Experiment gives Mn2VGa (Fm-3m) a volume of 14.15 Å³/atom (diffraction). Within r2SCAN, Mn₂VGa (Fm3̄m) is found to have a volume of 13.8 Å³ per atom.

Within r2SCAN, Ba₂CuO₃ (Immm) is found to have a volume of 17.0 Å³ per atom.

Within r2SCAN+rVV10, RbSCN (Pbcm) is found to have a volume of 22.5 Å³ per atom.

CsPO₃ (Pnma) was studied in r2SCAN+rVV10, where its volume equals 19.0 Å³ per atom.

In experiments on SiP2O7 (P21/c), the volume is 11.01 Å³/atom (diffraction). SiP₂O₇ (P6₃/m) was studied in r2SCAN, where its volume equals 11.6 Å³ per atom.

Within r2SCAN, LiPtSb (P6₃mc) is found to have a volume of 18.5 Å³ per atom.

Within r2SCAN, LaMgNiIn3 (Cmcm) is found to have a volume of 22.8 Å³ per atom.

Within r2SCAN+rVV10, Rb₂Te (P6₃/mmc) is found to have a volume of 41.3 Å³ per atom.

CaScNi₂As₂ (P6₃/mmc) was studied in r2SCAN, where its volume equals 17.1 Å³ per atom.

YNiGe₂ (Immm) was studied in r2SCAN, where its volume equals 17.5 Å³ per atom.

ScAu₂Bi (P4/mmm) was studied in r2SCAN, where its volume equals 20.8 Å³ per atom.

Within r2SCAN, Rb3VO(CO3)(O2)2 (Cm) is found to have a volume of 16.6 Å³ per atom.

Within r2SCAN+rVV10, Lu₂Ir₂Ge (Immm) is found to have a volume of 18.9 Å³ per atom.

Within r2SCAN+rVV10, Ba₂Au (R3̄m) is found to have a volume of 48.5 Å³ per atom.

Experiment gives Sr2Rh5B4 (Fmmm) a volume of 14.64 Å³/atom (diffraction). Sr₂Rh₅B₄ (Fmmm) was studied in r2SCAN, where its volume equals 14.3 Å³ per atom.

As measured, LuBO3 (R-3c) has a volume of 11.31 Å³/atom (diffraction). Within r2SCAN, LuBO₃ (P6₃22) is found to have a volume of 11.4 Å³ per atom.